Computed values

Q: What does RPA, on RPBE's structures give for a (010)-oriented Zr2Ni3Al5 surface [Cmc21] (sites: 1)?
A: The CO adsorption energy (RPA) is -2.01 eV.

Task: estimate the HSE06 hybrid DFT result for chalcopyrite AgInS2.
Answer: theoretical minimum direct energy gap 1.47 eV and theoretical E_gap with SO coupling 1.46 eV
When it is measured, the band gap is 1.9 eV (chalcopyrite) and the band gap is 1.87 eV (300 K).

Q: What does r2SCAN+rVV10 give for Er2HgS4 [Fd-3m]?
A: The crystal density is 6.39 g/cm³ and the signed distance to the hull of all other phases (positive above) is 10 meV/atom.

Q: What does r2SCAN meta-GGA give for Hf6CoGa2 [P-62m]?
A: The volume is 19.1 Å³/atom.